First-principles data

C7H7ClN2S [P-1], pressurized to 2 GPa
functional: SCAN+rVV10
computed electronic band gap: 3.56 eV

HgGeO3 [R-3c]
functional: MACE-MPA-0 (machine-learned potential)
min. optical phonon freq. at Γ (imag. as negative): 59.79 1/cm

PdFeCo6 [Cmmm]
functional: DFT-PBEsol
min. optical phonon freq. at Γ (imag. as negative): 92.64 1/cm

Mo2TiVSe8 [Pmm2]
functional: r²SCAN+D3(BJ)
formation energy from the elements: -0.82 eV atom⁻¹

Nb2MoWSe8 [Pm]
functional: MVS
mean density of states in a window of roughly ±0.4 eV centred on E_F: 0.371 states/eV per atom

Na2CuSnCl6 [R3], at 0.5 GPa
functional: r²SCAN-L
mean density of states in a window of roughly ±0.2 eV centred on E_F: 0.213 states/eV per atom

C4Br4S3 [P-1], +0.75% equibiaxial strain in (010)
functional: DSH
computed lowest direct bandgap: 4.125 eV

AuTePSe [R3m]
functional: PET-MAD-S 1.6 (machine-learned potential)
formation energy from the elements: 0.19 eV atom⁻¹

tetradymite-type Sb2SeTe2
functional: rVV10
a-axis lattice constant: 4.296 Å
lattice parameter c: 30.26 Å
ρ_calc: 5.951 g/cc
mean nearest-neighbour distance: 3.047 Å
expt.: a = 4.178, c = 29.896 Å (rhombohedral tetradymite, 300 K, hexagonal setting, powder XRD)

AgIrS2 [P-3m1], in the unit cell of NaIrS2
functional: DFT-r2SCAN
elastic stiffness coefficient c11: 173.5 GPa
elastic stiffness coefficient c12: 72.10 GPa
elastic stiffness coefficient c13: 71.23 GPa
elastic stiffness coefficient c33: 98.48 GPa
elastic stiffness coefficient c44: -5.35 GPa

Zr5MoCu2 [I4/mmm]
functional: MACE-MPA-0 (machine-learned potential)
V/N: 19.1 Å³ per atom

PdPt3Se8 [R-3], +2.4% equibiaxial strain in (0001)
functional: GFN1-xTB (tight binding)
mean density of states in a window of roughly ±0.4 eV centred on E_F: 0.483 states/eV per atom
strain energy per atom: 7.583 meV atom⁻¹
direction-averaged in-plane stress σ_ip (positive for tension): 2.437 GPa

Ca2CrO4 [I4/mmm], shear strain of +3% between the [110] and [001] directions
functional: PBEsol+DMFT
largest screened d-shell local moment in the paramagnetic phase: 1.726 μ_B
highest instantaneous on-site magnetic moment of the d electrons: 2.269 μ_B
quasiparticle mass enhancement: 3.469

CuIn6Sb2 [P-62c]
functional: DFT-PBEsol
mean density of states in a window of roughly ±0.4 eV centred on E_F: 0.456 states/eV per atom
relative energy taking the P-62m atomic ordering with 50% unlike-species pairs as zero: 45.15 meV atom⁻¹

Ta16Cu2Au2AlGa3 [I422]
functional: DFT-r2SCAN
V/N: 17.0 Å³ per atom

α-oxygen, initial symmetry C2/m
functional: DD-r²SCANH
largest on-site spin moment: 0.869 μ_B